DFT results

Within r2SCAN+rVV10, PtSeTe (P-3m1) (P-3m1 order with 25% unlike pairs) (remark: doubtful: it includes the strain energy of another functional's geometry) is found to have a ΔEf of -0.4 eV per atom.

vacancy-ordered double perovskite cesium hexachlorotungstate(IV) was studied in r2SCAN+rVV10 (remark: doubtful: it includes the strain energy of another functional's geometry), where its ΔEf equals -1.7 eV per atom. Experimentally, it has a formation enthalpy of -1446 kJ/mol (298 K, combustion calorimetry).

Within revTPSS, InAl3O6 (R3) (remark: doubtful: it includes the strain energy of another functional's geometry) is found to have a ΔEf of -2.7 eV per atom.

Y4MnFe3Si4 (P-4m2) was studied in PET-OMat-S (machine-learned potential), where its ΔEf equals -0.6 eV per atom.

Al2PN (P-4m2) was studied in GGA-PBEsol, where its ΔEf equals -0.8 eV per atom.

4H-silicon carbide (started as P63mc (form 2)) was studied in GGA-PBEsol, where its ΔEf equals -0.3 eV per atom. As measured, it has a formation enthalpy of -66.6 kJ/mol (4H).

Within PET-MAD-S 1.6 (machine-learned potential), MgZn2S2Se (P3m1) is found to have a ΔEf of -1.2 eV per atom.

Ca2PbSnO6 (I4/m) was studied in GGA-PBE, where its ΔEf equals -1.8 eV per atom.

Within DFT-LDA, B2 PdCu is found to have a ΔEf of -0.1 eV per atom. Measurements on it find a formation enthalpy of -25.3 kJ/mol, or -0.131 eV/atom.

Within LAK, Li3Mn3SbO8 (C2/m) (remark: doubtful: it includes the strain energy of another functional's geometry) is found to have a ΔEf of -2.1 eV per atom.

KBiO2 (P63/mmc) was studied in SevenNet-l3i5 (machine-learned potential), where its ΔEf equals -1.1 eV per atom.

Within GGA-PBE, Mg2DyCr3S8 (R-3m) is found to have a ΔEf of -1.4 eV per atom.

Mg3GaC (Pm-3m) was studied in GGA-PBEsol, where its ΔEf equals 0.1 eV per atom.

Within rev-vdW-DF2, WCrO6 (Amm2) is found to have a ΔEf of -1.9 eV per atom.

Within r²SCAN, ScAlN2 (P4/mmm) is found to have a ΔEf of -1.6 eV per atom.

Within PET-OMAD-S (machine-learned potential), Mg5SSe4 (I-4m2) is found to have a ΔEf of -1.3 eV per atom.